According to M08-HX, Sr2NbN3 (C2/c) (+2% biaxial strain in the (001) plane) has a theoretical lowest direct band-gap energy E_dir of 5.745 eV.
According to GLLB-SC, In₄Ga₂Se₅S (P3m1) (at 2 GPa) has a theoretical lowest direct band-gap energy E_dir of 1.107 eV.
According to HSE06, Rb₂TiWN₄ (I4̄) has a theoretical lowest direct band-gap energy E_dir of 2.819 eV.
Experimentally, CsBr (Pm-3m) has a band gap of 7.3 eV. According to evGW@r²SCAN, B2 CsBr has a theoretical lowest direct band-gap energy E_dir of 7.846 eV.
In experiments on unstrained ZrO2 (monoclinic, P21/c), the smallest direct gap is 5.3 eV (electron energy loss spectroscopy). At the GW (G0W0 from r²SCAN) level, m-ZrO₂ (+4.5% shear strain between [010] and [100]) shows a theoretical lowest direct band-gap energy E_dir of 5.359 eV.
At the r²SCAN+D3(BJ) level, CSe₂ (Cmce) (at 0.5 GPa) shows a theoretical lowest direct band-gap energy E_dir of 2.183 eV.
According to r²SCAN+D3(BJ), Hf₂ZrS₅Se (P3m1) has a theoretical lowest direct band-gap energy E_dir of 1.389 eV.
Experimentally, unstrained Ag3PS4 (Pmn21) has an optical gap of 2.43 eV (at room temperature, by diffuse reflectance). At the SCAN+rVV10 level, Ag₃PS₄ (Pmn2₁) (+2.25% shear strain between [001] and [010]) shows a theoretical lowest direct band-gap energy E_dir of 1.410 eV.
At the DD-PBE0 level, MgAl2HfO6 (R3) shows a theoretical lowest direct band-gap energy E_dir of 7.925 eV.
At the PBEsol level, Cu₂SiSe₃ (P2₁/c) (-0.75% biaxial strain in the (001) plane) shows a theoretical lowest direct band-gap energy E_dir of 0.773 eV.
At the evGW@r²SCAN level, C₄H₆N₂Te₂Pb (Pmmn) (at 1 GPa) shows a theoretical lowest direct band-gap energy E_dir of 3.493 eV.
According to r2SCAN, MgHf2O5 (Cmcm) (on the lattice of MgNb2O5) has a theoretical lowest direct band-gap energy E_dir of 4.651 eV.
Experiment gives unstrained Te (P3121) a band gap of 0.33 eV (0 K). According to HSE06, Te (P3₁21) (+2.4% uniaxial strain along [0001], other dimensions held) has a theoretical lowest direct band-gap energy E_dir of 0.855 eV, an energy difference ΔE with respect to the unstrained lattice of 3.687 meV/atom and an applied uniaxial stress (σ > 0 for tension) of 1.421 GPa.
According to SCAN+rVV10, BaSrCd₄O₆ (C2/m) has a theoretical lowest direct band-gap energy E_dir of 1.393 eV.
At the DD-RSH-CAM+SOC level, La₂Zr₂O₇ (P2₁) shows a theoretical lowest direct band-gap energy E_dir of 6.716 eV.
At the vdW-DF2 level, C₁₀H₁₈Br₂N₄S₂Sn (P1̄) (+2.4% uniaxial strain along [010]) (remark: doubtful: the cells may differ in a second way, such as a distortion that only some of them made, so their differences needn't come from the stated change) shows a theoretical lowest direct band-gap energy E_dir of 3.420 eV.